Computed values

PBE+D3(BJ) run on rhombohedral InGaAl2O6 in R3, (0001) biaxial strain, ε = -2.4% finished: mean electron mass = 0.32 m_e
PBEsol run on 4H-silicon in P6_3/mmc, (11-20) biaxial strain, ε = +3% (remark: doubtful: the gap is so narrow that the bands may be inverted) finished: mean electron mass = 0.35 m_e; vs experiment: unstrained Si (Fd-3m): electron mass 0.26 mₑ (a conductivity mass)
PBEsol run on rhombohedral barium titanate in R3m, under uniaxial strain of -1.6% in the [0001] direction (remark: doubtful) finished: mean electron mass = 0.93 m_e; vs experiment: unstrained BaTiO3 (P4mm): electron mass 6.5 m_e
LAK run on rhombohedral AlB3N4 in R3m, at 1.5 GPa finished: mean electron mass = 0.48 m_e
PBEsol run on monoclinic In2GaAlN4 in Pm, under uniaxial strain of +2% in the [010] direction finished: mean electron mass = 0.10 m_e
r2SCAN+rVV10 run on Hf4S7Se in P3m1 finished: mean electron mass = 0.57 m_e
mBJ run on monoclinic Mg2SnGeN4 in Pc, (100) biaxial strain, ε = +0.75% finished: mean electron mass = 0.29 m_e
LAK run on tetragonal LuYAl2O6 in P4/mmm finished: mean electron mass = 0.48 m_e
PBE run on tetragonal RbCaInP2 in P-4m2 finished: mean electron mass = 0.21 m_e
r2SCAN run on monoclinic PbCd4Se5 in C2/m finished: mean electron mass = 0.25 m_e
PBE run on trigonal Al3SbAs2 in P3m1 finished: mean electron mass = 0.09 m_e
PBE run on Ge5S2Se3 in R-3m, on the lattice of Sn5S2Se3 (remark: doubtful) finished: mean electron mass = 0.15 m_e
rev-vdW-DF2 run on hexagonal W3MoTe8 in P-6m2, under uniaxial strain of -2.4% in the [11-20] direction (remark: doubtful) finished: mean electron mass = 0.45 m_e
PBEsol run on orthorhombic CuCoTiO4 in Imma (remark: doubtful) finished: mean electron mass = 1.36 m_e
RPBE run on rhombohedral LiGaS2 (lithium thiogallate) in R3m finished: mean electron mass = 0.22 m_e
r2SCAN+rVV10 run on rhombohedral GeBiSbTe4 in R-3m, under uniaxial strain of +1% in the [1-100] direction finished: mean electron mass = 0.12 m_e